GaSbP2 (P-4m2), on the lattice of GaAlP2
functional: PBE+D3(BJ)
remark: without LO-TO splitting
highest-frequency Γ mode without LO–TO splitting: 397 cm-1

O6 Sr4 Zr1 (#167)
functional: SevenNet-l3i5 (machine-learned potential)
remark: without LO-TO splitting
highest-frequency Γ mode without LO–TO splitting: 592 cm-1

Cd3 Mg3 Se1 Te5 (#156)
functional: PET-MAD-S 1.6 (machine-learned potential)
remark: without LO-TO splitting
highest-frequency Γ mode without LO–TO splitting: 307 cm-1

Al1 Cu2 Ni1 (#225), at 6 GPa
functional: DFT (PBEsol)
remark: without LO-TO splitting
highest-frequency Γ mode without LO–TO splitting: 330 cm-1

Al1 Ga1 N1 P1 (#156), at 6 GPa
functional: PET-OMat-S (machine-learned potential)
remark: without LO-TO splitting
highest-frequency Γ mode without LO–TO splitting: 713 cm-1

zinc-blende InP (F-43m), -3% biaxial strain in the (001) plane
functional: PBE+D3(BJ)
remark: without LO-TO splitting
highest-frequency Γ mode without LO–TO splitting: 313 cm-1
experiment: InP (F-43m): highest zone-centre phonon 304 cm⁻¹ (at room temperature, by Raman scattering, on a single crystal)

half-Heusler LiMgP (F-43m), +1% uniaxial strain along [110]
functional: DFT (PBEsol)
remark: without LO-TO splitting
highest-frequency Γ mode without LO–TO splitting: 348 cm-1

layered LiCoO2 (R-3m)
functional: DFT (PBEsol)
remark: without LO-TO splitting
highest-frequency Γ mode without LO–TO splitting: 586 cm-1
experiment: highest zone-centre phonon 595 cm⁻¹ (rhombohedral layered, Raman spectroscopy)

As1 In4 P2 Sb1 (#115), +1.5% biaxial strain in the (001) plane
functional: GFN1-xTB (tight binding)
remark: without LO-TO splitting
highest-frequency Γ mode without LO–TO splitting: 323 cm-1

Be3 Hg1 S3 Se1 (#156)
functional: DFT (PBE)
remark: without LO-TO splitting
highest-frequency Γ mode without LO–TO splitting: 602 cm-1

Ga5 N6 Sc1 (#8)
functional: PET-OMAD-S (machine-learned potential)
remark: without LO-TO splitting
highest-frequency Γ mode without LO–TO splitting: 690 cm-1

SnO2 (stannic oxide) (#180), on the lattice of TiO2
functional: DFT (PBEsol)
remark: without LO-TO splitting
highest-frequency Γ mode without LO–TO splitting: 934 cm-1
experiment: unstrained SnO2 (rutile, P42/mnm): highest zone-centre phonon 777 cm⁻¹ (single crystal, B2g mode)